Calculated properties

With PW91, we obtain for Fe₆Co₄NiPt (space group C2/m) a magnetization M of 2.13 μB per atom.

Calculations on β-MnB with LDA yield a magnetization M of 0.96 μB per atom. In the lab, it shows a saturation moment per atom of 0.9182 μB (powder, magnetometry).

With PBE, we obtain for the (110) surface of Heusler VMn2Al (space group Fm-3m) (8.1 Å film) (remark: doubtful) a magnetization M of 0.71 μB per atom.

Calculations on tetrataenite (NiFe) with revPBE yield a magnetization M of 1.63 μB per atom. Experimentally, Fe0.5Ni0.5 (alloy, Fm-3m) has a saturation moment per atom of 1.69 μB (experimental value quoted from Swartzendruber et al.).

With WC, we obtain for MnNiAs₂O₆ (space group R3m) a magnetization M of 0.50 μB per atom.

With PBE, we obtain for Ni(111) surface (thickness t = 18.0 Å) a magnetization M of 0.65 μB per atom.

Calculations on Ti₂Cl₃I₂Br (space group Pm) with optB88-vdW yield a magnetization M of 0.00 μB per atom.

With r2SCAN, we obtain for the (001) surface of B20 MnSi (space group P213) (8.9 Å film) a magnetization M of 1.05 μB per atom.

Calculations on Heusler MnRh2Ge (space group Fm-3m) with PBEsol yield a magnetization M of 1.16 μB per atom. Experiment gives MnRh2Ge (Fm-3m) a saturation moment per atom of 1.07 μB (L21, spontaneous magnetisation at 4.2 or 5 K).

Calculations on rutile VO₂(001) surface (thickness t = 4.2 Å) with AM05 yield a magnetization M of 0.11 μB per atom.

With LDA, we obtain for a two-dimensional (2D) nanosheet of CrMnP₂S₆ (space group C2) (1 monolayer) a magnetization M of 0.70 μB per atom.

With PBEsol, we obtain for the (11-20) surface of MnZnS2 (space group P3m1) (7.7 Å film) (remark: not the ground state) a magnetization M of 1.25 μB per atom.

With r2SCAN, we obtain for TiVO₄(100) surface (space group Pmn2₁) (thickness t = 4.4 Å) a magnetization M of 0.17 μB per atom.

With PBEsol, we obtain for Nd₂AlGaO₆ (space group R3̄) a magnetization M of 0.60 μB per atom.

With PBEsol, we obtain for Mn₃FeCo₄P₄ (space group Pm) a magnetization M of 0.88 μB per atom.

With r2SCAN, we obtain for Ni₉Al₂Ge(0001) surface (space group P3̄m1) (thickness t = 6.1 Å) a magnetization M of 0.31 μB per atom.

Calculations on a (110) film of YCu (about 7 Å thick, with Zr for the outermost Y) with PBE yield a magnetization M of 0.22 μB per atom.

Calculations on Mn₂ZnS₃ (space group Immm) with HSE03 (remark: not the ground state) yield a magnetization M of 1.67 μB per atom.

With r2SCAN+rVV10, we obtain for orthorhombic CrI₂ a magnetization M of 1.33 μB per atom.

With RPBE, we obtain for the (001) surface of VCr2O6 (space group P42/mnm) (17.1 Å film) a magnetization M of 0.56 μB per atom.

With PBE, we obtain for MoCo₃(111) surface (space group Pm3̄m) (thickness t = 6.1 Å) a magnetization M of 0.35 μB per atom.

With PBEsol, we obtain for TiTaO₄ (space group I4̄m2) a magnetization M of 0.13 μB per atom.

Calculations on the (11-20) surface of Tl2VCS (space group P-6m2) (6.9 Å film) with PBE yield a magnetization M of 0.18 μB per atom.

Calculations on a (001)-oriented film of AgCu (around 9 angstroms thick, outermost silver swapped out for nickel) with LDA yield a magnetization M of 0.00 μB per atom.